{"compound": "K4Na2S3", "space_group": "Ama2", "method": "r2SCAN+rVV10", "magnetization M [μB per atom]": 0.00}
{"compound": "Ge3As2Te2", "space_group": "R-3m", "method": "r2SCAN+rVV10", "average volume per atom [Å3/atom]": 25.9}
{"compound": "LaEuFe2O6", "space_group": "Pmn2_1", "method": "r2SCAN+U", "magnetization M [μB per atom]": 0.60}
{"compound": "Ca2EuSbO6", "space_group": "R3", "method": "the free ion's multiplets", "300 K effective moment of the f-block ion in the free-ion limit [Bohr magnetons]": 3.1}
{"compound": "SrHgGa", "space_group": "P63/mmc", "method": "r2SCAN", "computed band-gap energy [eV]": 0.00}
{"compound": "ScVWO7", "space_group": "P31c", "method": "r2SCAN", "average volume per atom [Å3/atom]": 19.6}
{"compound": "BaTiS3", "space_group": "R-3m", "method": "HSE06", "computed band-gap energy [eV]": 0.31, "experiment": "BaTiS3 (hexagonal room-temperature phase, P63cm): band gap 0.3 eV (300 K, scanning tunnelling spectroscopy)"}
{"compound": "Ta6Si3B", "space_group": "P63/mcm", "method": "r2SCAN", "computed band-gap energy [eV]": 0.00}